FePt2Ni (Cmmm) by PET-OMat-S (machine-learned potential) → volume 13.2 Å³ per atom
YIn3O6 (R3) by r2SCAN+D3(BJ) → volume 13.1 Å³ per atom
zinc metastannate (R32), ε_biax = +2% in the (0001) plane by PBEsol+D3 → volume 11.6 Å³ per atom
CsCu2Cl3 (Cmcm), ε_biax = +3% in the (001) plane by SevenNet-l3i5 (machine-learned potential) → volume 28.4 Å³ per atom; vs experiment: unstrained CsCu2Cl3 (Cmcm): volume = 26.35 Å³/atom (diffraction)
ordered Sc0.5In0.5N (R-3m), uniaxial strain ∥ [1-100]: +1.5% by PET-MAD-S 1.6 (machine-learned potential) → volume 12.0 Å³ per atom
SnSiO4 (P2) by SevenNet-l3i5 (machine-learned potential) → volume 15.9 Å³ per atom
SrPbAsBr (Pmm2) by PET-OMat-S+D3(BJ) (machine-learned potential) → volume 42.5 Å³ per atom
LaScAl2O6 (P-3m1) by MACE-MPA-0 (machine-learned potential) → volume 12.0 Å³ per atom
NaLuO2 (R-3m) by PET-MAD-S 1.6+D3(BJ) (machine-learned potential) → volume 12.7 Å³ per atom
ordered GeS0.5Se0.25Te0.25 (Pmmm) by r2SCAN meta-GGA → volume 22.1 Å³ per atom
ordered Sn0.5Ge0.5N (I-42d), at 9 GPa by r2SCAN meta-GGA → volume 13.4 Å³ per atom
ScGaO3 (C2/m) by SevenNet-0+D3(BJ) (machine-learned potential) → volume 11.9 Å³ per atom
double hexagonal close-packed lanthanum, P63/mmc starting geometry by DFT (PBEsol) → volume 34.2 Å³ per atom; vs experiment: volume = 37.42 Å³/atom (diffraction)
B3 aluminum arsenide by DFT-LDA → volume 22.2 Å³ per atom; vs experiment: volume = 22.67 Å³/atom (diffraction)
Sr2SI2 (Ibam) by DFT-LDA (remark: doubtful: it relaxed to a cell whose proportions differ from the given one's by over 8%) → volume 35.0 Å³ per atom
Zr6CN3 (R3), uniaxial strain ∥ [0001]: +1.5% by r2SCAN meta-GGA → volume 14.8 Å³ per atom
LiCoOSe (R3m), at 6 GPa by PBE+U → volume 11.9 Å³ per atom
ordered WSe1.25Te0.75 (P3m1), ε_biax = -3.6% in the (0001) plane by PBE+D3(BJ) → volume 20.2 Å³ per atom
SrInVO4 (I4mm), at 7.5 GPa by PET-OMat-S (machine-learned potential) → volume 12.6 Å³ per atom
WTaSeTe3 (P3m1) by rev-vdW-DF2 → volume 25.0 Å³ per atom
ZrGa2-type TiAl2, ε_biax = +0.75% in the (001) plane by DFT (PBE) → volume 16.2 Å³ per atom; vs experiment: unstrained TiAl2 (Cmmm): volume = 16.09 Å³/atom (diffraction)
GaCuInO4 (R3m), at 7.5 GPa by DFT (PBEsol) → volume 11.1 Å³ per atom
ordered Si0.5Sn0.5 (P63mc) by DFT (PBE) → volume 27.8 Å³ per atom
Sr2FeBiO6 (Fm-3m) by DFT (PBEsol) (remark: not the ground state) → volume 13.4 Å³ per atom